Ti2PdAl8 (P4/mmm, No. 123); DFT (r2SCAN); volume 16 Å3/atom
BaSrB2O5 (P21/c); DFT (r2SCAN); volume 15 Å3/atom
KRhPu2S4 (Cmcm, No. 63); DFT (r2SCAN); volume 23 Å3/atom
Sc3NiRh (P21/m, No. 11); DFT (r2SCAN); volume 19 Å3/atom
Mg3NiIn (Pmma, No. 51); DFT (r2SCAN); volume 19 Å3/atom
CaPd2Ag10 (Fmmm); DFT (r2SCAN); volume 19 Å3/atom
ZnWF6 (R-3, No. 148); r²SCAN+U; volume 13 Å3/atom
AgMg2AlS4 (I-42m, No. 121); DFT (r2SCAN); volume 22 Å3/atom
Hf3NiRu2 (P4/mmm, No. 123); DFT (r2SCAN); volume 17 Å3/atom
Ba2PdHfO6 (Fm-3m); DFT (r2SCAN); volume 14 Å3/atom
TlFeI3 (Pnma, No. 62); r²SCAN+U+rVV10; volume 34 Å3/atom [expt.: volume = 33.77 Å³/atom (diffraction)]
K2BiHCl6 (P1); r²SCAN+rVV10; volume 28 Å3/atom
KNbOI4 (C2, No. 5); r²SCAN+rVV10; volume 33 Å3/atom
C6H13Cl2CoN5O4 (P-1); r²SCAN+rVV10; volume 9 Å3/atom [expt.: volume = 10.00 Å³/atom (298 K, diffraction)]
MgAgAu2Zn (P21/m, No. 11); DFT (r2SCAN); volume 17 Å3/atom
Sc2FeRhGa4 (Amm2, No. 38); DFT (r2SCAN); volume 16 Å3/atom
CuAgGa2Po2Se2 (C2, No. 5); r²SCAN+rVV10; volume 27 Å3/atom
MgPt2Au8 (C2/m, No. 12); DFT (r2SCAN); volume 17 Å3/atom
UO2(H3PO2)(H2PO2)2 (P212121, No. 19); DFT (r2SCAN); volume 12 Å3/atom
U2Os3Si5 (C2/c, No. 15); DFT (r2SCAN); volume 17 Å3/atom
Sr2Ca5Al2 (Cmce, No. 64); DFT (r2SCAN); volume 40 Å3/atom
C24H24O2S6 (P-1, No. 2); r²SCAN+rVV10; volume 10 Å3/atom
La4RuSi (C2/c, No. 15); DFT (r2SCAN); volume 29 Å3/atom
Tl3OBr (P63/mmc, No. 194); r²SCAN+rVV10; volume 27 Å3/atom